Simulation summary

Ba₂LuInO₅ [Cm] by r²SCAN → V/N 17.5 Å³/atom
SnPtSSe₃ [Cm] by vdW-DF2 → V/N 26.7 Å³/atom
In₂Ga₂TeS₅ [Cm] by rev-vdW-DF2 → V/N 24.3 Å³/atom
MgNi₂In [P6₃/mmc] by PET-OMat-S (machine-learned potential) → V/N 15.4 Å³/atom
Cs₃RbF₈ [Immm] by r²SCAN+SOC → V/N 20.4 Å³/atom
VSn [I4/mmm] by PET-MAD-S 1.6 (machine-learned potential) → V/N 19.1 Å³/atom
YPd₃Au₄ [I4/mmm] by GGA-PBEsol → V/N 16.9 Å³/atom
GaAl₃P₂As₂ [Amm2] by GGA-PBEsol → V/N 21.6 Å³/atom
NaLa₂TlSe₃S [Pm] by HSE → V/N 30.2 Å³/atom
MoVPt2Se8 [P2] by r²SCAN+rVV10 (remark: doubtful) → V/N 21.5 Å³/atom
CdHg₄SeSTe₃ [Pm] by GGA-PBEsol → V/N 31.5 Å³/atom
Zr₃Hf₂TiGeSi₂ [Amm2] by GGA-PBEsol → V/N 18.5 Å³/atom
Zr₄Pd₃PtSnGeSi₂ [Cm] by r²SCAN → V/N 19.6 Å³/atom
In₂AlGa₃N₆ [Pm] by GGA-PBEsol → V/N 12.4 Å³/atom
Fe2Sc4SiGe3 [Cm] by MACE-MPA-0 (machine-learned potential) → V/N 17.1 Å³/atom
ZrTi₂Pd₃GeSi₂ [Cm] by r²SCAN → V/N 17.6 Å³/atom
Na₃Ba₃AsSb₂ [P6̄2m] by PET-OMat-S (machine-learned potential) → V/N 34.6 Å³/atom
CdHg₂Te₃ [Cmc2₁] by GGA-PBEsol → V/N 34.5 Å³/atom
Pd7CuAs2 [I4/mmm] by r²SCAN → V/N 15.7 Å³/atom
Sr₂Pd₂Au₂As₂BiSb [Imma] by GGA-PBEsol → V/N 22.9 Å³/atom
tetragonal YC₂ by r²SCAN+rVV10 → V/N 13.8 Å³/atom; vs experimental value: volume = 13.95 Å³/atom (diffraction)
ScZn₂ [P6₃/mmc] by r²SCAN → V/N 16.5 Å³/atom
Ca3Sn5 [Cmcm] by HSE → V/N 28.4 Å³/atom
Sr₂ScAgTe₄ [P2/m] by optB88-vdW → V/N 31.9 Å³/atom
alpha-cristobalite SiO₂ [P4₁2₁2] by r²SCAN → V/N 14.4 Å³/atom; vs experimental value: volume = 14.27 Å³/atom (296 K, diffraction)
Sc₅SiSe₂S₃ [C2/m] by r²SCAN → V/N 20.7 Å³/atom
AgHg₂GaSeS₃ [Cm] by PET-OMat-S (machine-learned potential) → V/N 25.4 Å³/atom
Pb₃STeSe [C2/m] by HISS → V/N 29.8 Å³/atom
Ta₆V₇ [R3̄m] by r²SCAN → V/N 15.6 Å³/atom
MgCu₂SiSSe₃ [Cm] by HSE → V/N 21.3 Å³/atom
Ga₄Al₂PSb₃As₂ [P1] by r²SCAN → V/N 25.3 Å³/atom
Ta₃WMo [C2/m] by EAM (force field) → V/N 17.0 Å³/atom